crystal & symmetry & case & functional & remark & result & experiment \\
\hline
ordered Ge0.5Si0.5O2 & P2_12_12, No. 18 & +1.2% biaxial strain parallel to (100) & GGA-PBEsol & without LO-TO splitting & highest Γ-point phonon frequency 822 1/cm & - \\
beta-V2N & P-31m, No. 162 & uniaxial strain ε = -1% along [11-20] & GFN1-xTB (tight binding) & - & strain energy 0.423 meV per atom; uniaxial tensile stress (negative in compression) -1.714 GPa & - \\
B4 Fe2 Mo1 & Immm, No. 71 & uniaxial strain ε = -0.5% along [010] & PET-OMat-S (machine-learned potential) & - & average volume per atom 8.3 Å3/atom & unstrained B4 Fe2 Mo1 (Immm): volume 8.47 Å³/atom (diffraction) \\
Cr1 O3 V1 & R32, No. 155 & +2% biaxial strain parallel to (0001) & GGA-PBE & - & maximum spin magnetic moment on a single atom 2.654 μ_B; strain energy 5.060 meV per atom; average in-plane normal stress (+ tensile, − compressive) 4.385 GPa & - \\
BaGaGeH & P3m1 & on the lattice of SrGaGeH & MACE-MPA-0 (machine-learned potential) & - & C44 51.12 GPa; ν_VRH 0.280; polycrystalline longitudinal sound velocity 4.638 km s⁻¹; S-wave velocity of the polycrystalline material 2.563 km s⁻¹; Debye temperature ΘD from the average sound velocity 317.6 K & - \\
C3 O8 Pb1 & Immm, No. 71 & - & GGA-PBEsol & - & ΔEf 0.32 eV/atom & - \\
O10 Ta3 V1 & Pm, No. 6 & +1.5% biaxial strain parallel to (100) & GGA-PBEsol & without LO-TO splitting & highest Γ-point phonon frequency 938 1/cm & - \\
C1 Mo1 V1 & P3m1, No. 156 & - & rev-vdW-DF2 & - & ΔEf -0.36 eV/atom & - \\
TiCoBi & F-43m & - & WC & - & average volume per atom 17.6 Å3/atom & - \\
KLaTi2O6 & Pmm2 & on the lattice of KLaHf2O6 & GGA-PBE & - & me* 1.55 m₀ & - \\
Heusler CrFe2Al & - & - & GGA-PBE & - & density of states N(E) averaged over approximately EF ± 0.2 eV 0.931 states/eV per atom; mean carrier speed at the Fermi energy 1.267 10⁵ m/s; DOS spin polarization near EF 87.93 %; maximum spin magnetic moment on a single atom 0.989 μ_B & - \\
Mo1 S2 & - & sheet, +3% uniaxial strain along the shortest lattice vector, other dimensions fixed & non-SCC DFTB+LJ (tight binding) & without LO-TO splitting & highest Γ-point phonon frequency 713 1/cm & - \\
rock-salt HfN & - & P = 2 GPa & GGA-PBEsol & without LO-TO splitting & highest Γ-point phonon frequency 517 1/cm & - \\
Ca2 Cl1 N1 & R-3m, No. 166 & uniaxial strain ε = -3% along [0001] & GGA-PBE & - & average ε∞ 4.740 & - \\
rhombohedral AgSbTe2 & - & - & SCAN & doubtful: it includes the strain energy of another functional's geometry & ΔEf -0.08 eV/atom & AgSbTe2 (Fm-3m): formation enthalpy -44.5 kJ/mol (298 K, EMF) \\
Cu3 O12 Ti4 Y1 & Im-3, No. 204 & +1.6% [111] uniaxial strain, lateral dimensions fixed & CHGNet 0.3.0 (machine-learned potential) & - & strain energy 2.106 meV per atom; uniaxial tensile stress (negative in compression) 4.066 GPa & - \\